{"compound": "Ti₅Ge₃", "space_group": "P6₃/mcm, hexagonal", "method": "HSE06", "energy of formation [eV/atom]": -0.7, "measured": "formation enthalpy = -558.4 kJ/mol (powder, 298 K, Knudsen effusion mass spectrometry)"}
{"compound": "double perovskite Sr₂YTaO₆", "method": "revPBE", "volume [Å³/atom]": 15, "measured": "volume = 14.04 Å³/atom (293 K, diffraction)"}
{"compound": "CrB-type ScSi", "space_group": "Cmcm", "method": "r2SCAN+D3", "lattice constant a [Å]": 3.967, "lattice constant b [Å]": 9.837, "lattice constant c [Å]": 3.644, "measured": "a = 3.988, b = 9.882, c = 3.659 Å (powder, experimental cell quoted from ICSD 42946, on the paper's own axes)"}
{"compound": "Na₂Ti₂As₂O", "space_group": "I4/mmm, tetragonal", "method": "revPBE+D3", "spin moment of Ti [μB]": 0.29}
{"compound": "kesterite Cu₂ZnGeSe₄", "system": "using the r²SCAN-relaxed structure", "method": "CAM-B3LYP", "theoretical band gap [eV]": 3.5, "measured": "band gap = 1.38 eV (powder, diffuse reflectance)"}
{"compound": "V₂AlC MAX phase", "space_group": "P6₃/mmc, hexagonal", "method": "vdW-DF-cx", "lattice constant a [Å]": 2.884, "lattice constant c [Å]": 13.062, "measured": "a = 2.91, c = 13.14 Å (powder, XRD)"}
{"compound": "1T-PtS₂", "method": "BLYP", "remark": "it relaxed far from the starting structure", "lattice constant a [Å]": 3.640, "lattice constant c [Å]": 10.789, "measured": "a = 3.537 Å (CdI2 type)"}
{"compound": "Nd₂Zr₂O₇", "space_group": "Fd3̄m, cubic", "method": "SCAN", "volume [Å³/atom]": 14, "measured": "volume = 13.86 Å³/atom (diffraction)"}
{"compound": "A15 Cr₃Ga", "method": "r2SCAN+rVV10", "cohesive energy [eV per atom]": 3.57}
{"compound": "chalcopyrite AgGaSe₂", "space_group": "I4̄2d, tetragonal", "system": "using the r²SCAN-relaxed structure", "method": "HSE06 with spin-orbit coupling", "theoretical least direct gap [eV]": 1.34, "measured": "band gap = 1.83 eV"}
{"compound": "wurtzite MgTe", "method": "vdW-DF3-opt2", "lattice constant a [Å]": 4.582, "lattice constant c [Å]": 7.440, "measured": "a = 4.54, c = 7.39 Å (wurtzite, 298 K)"}
{"compound": "anglesite (PbSO₄)", "method": "LDA", "electronic permittivity": 3.90}
{"compound": "Na2In2GeS6", "space_group": "Cc", "method": "vdW-DF-cx", "energy of formation [eV/atom]": -0.8}
{"compound": "rock-salt ZrC", "space_group": "Fm3̄m, cubic", "method": "RPBE", "isotropic shear modulus [GPa]": 157, "isotropic Young's modulus [GPa]": 378, "isotropic Poisson's ratio": 0.205, "elastic constant C11 [GPa]": 438, "elastic constant C12 [GPa]": 101, "elastic constant C13 [GPa]": 101, "measured": "shear modulus = 168 GPa (average shear modulus), Young's modulus = 400 GPa (ceramic, typical value), Poisson's ratio = 0.2 (face-centred cubic), C11 = 472 GPa (cubic, single crystal, 298 K), C12 = 98.7 GPa (single crystal, 298 K, carbon-deficient, ZrC0.89 to ZrC0.94)"}
{"compound": "cattierite (CoS₂)", "method": "PBE+D3", "net moment [μB/atom]": 0.3, "measured": "saturation moment per atom = 0.3 μB (pyrite)"}
{"compound": "orthorhombic LiCuVO₄", "system": "geometry from r2SCAN with Grimme's D3 correction", "method": "HSE06", "remark": "on the structure from r²SCAN+D3, of the electrons alone, at long wavelengths", "refractive index": 2.07, "birefringence": 0.209}
{"compound": "berndtite (SnS₂)", "space_group": "P3̄m1, trigonal", "method": "r2SCAN+D3, Reuss's bound, as under hydrostatic pressure", "bulk modulus [GPa]": 25, "measured": "bulk modulus = 27.9 GPa"}
{"compound": "Na₂O₂", "space_group": "P6̄2m, hexagonal", "method": "LAK", "lattice constant a [Å]": 6.125, "lattice constant c [Å]": 4.401, "measured": "a = 6.22, c = 4.47 Å (hexagonal)"}
{"compound": "Ca₂CuO₃", "space_group": "Immm, orthorhombic", "method": "BLYP", "spin moment of Cu [μB]": 0.27, "measured": "ordered moment = 0.09 μB (quasi one-dimensional corner-sharing Cu-O chain structure, single crystal, for Cu, zero-field muon spin relaxation)"}
{"compound": "Cs₂HfF₆", "space_group": "P3̄m1, trigonal", "method": "vdW-DF3-opt2", "lattice constant a [Å]": 6.349, "lattice constant c [Å]": 4.944, "measured": "a = 6.39, c = 5 Å (hexagonal, powder, X-ray diffraction card)"}
{"compound": "EuCd2P2", "space_group": "P-3m1", "method": "PBE0", "theoretical least direct gap [eV]": 1.54, "measured": "band gap = 1.23 eV (4 K, infrared transmission edge)"}
{"compound": "CaC2-type LuC2", "space_group": "I4/mmm", "method": "PBE", "energy of formation [eV/atom]": -0.1, "measured": "formation enthalpy = -117 kJ/mol (298 K)"}
{"compound": "γ-CuBr", "method": "SCAN", "remark": "without LO-TO splitting", "top optical phonon [cm-1]": 126, "measured": "highest zone-centre phonon = 135 cm⁻¹ (77 K, inelastic neutron scattering)"}
{"compound": "BeAlSiO4(OH)", "space_group": "P21/c", "method": "rev-vdW-DF2", "isotropic shear modulus [GPa]": 93.1, "isotropic Young's modulus [GPa]": 231, "isotropic Poisson's ratio": 0.238, "elastic constant C11 [GPa]": 274, "elastic constant C12 [GPa]": 82.3, "elastic constant C13 [GPa]": 97.8}
{"compound": "cubic La₂O₃", "method": "PBEsol", "volume [Å³/atom]": 18, "measured": "volume = 18.62 Å³/atom (diffraction)"}
{"compound": "ScF3", "space_group": "Pm-3m", "system": "on the r2SCAN structure", "method": "HSE06", "remark": "on the structure from r²SCAN, of the electrons alone, at long wavelengths", "refractive index": 1.42, "birefringence": 0.000, "measured": "refractive index = 1.401 (at 589 nm)"}
{"compound": "chalcopyrite LiInTe2", "space_group": "I-42d", "system": "on the r2SCAN+rVV10 structure", "method": "G0W0@r2SCAN", "theoretical band gap [eV]": 2.7, "measured": "band gap = 1.5 eV (tetragonal, direct)"}
{"compound": "AlB2-type MnB₂", "method": "r2SCAN+D3", "volume [Å³/atom]": 8, "measured": "volume = 7.93 Å³/atom (diffraction)"}
{"compound": "α-ZrCr₂", "method": "BLYP", "elastic constant C33 [GPa]": 219, "elastic constant C44 [GPa]": 45.4, "elastic constant C66 [GPa]": 45.4}
{"compound": "K₂CuNbS₄", "space_group": "Fddd, orthorhombic", "method": "BEEF-vdW", "volume [Å³/atom]": 28, "measured": "volume = 26.50 Å³/atom (diffraction)"}
{"compound": "delta′-LiAl3", "space_group": "Pm-3m", "method": "r2SCAN+rVV10", "cohesive energy [eV per atom]": 3.29}
{"compound": "LiH", "space_group": "Fm-3m", "system": "on the r2SCAN structure", "method": "r2SCAN with independent particles and G0W0's gap, at 589 nm", "refractive index": 1.83, "birefringence": 0.000, "measured": "refractive index = 1.9 (prism indices at 436-589 nm extrapolated to infinite wavelength)"}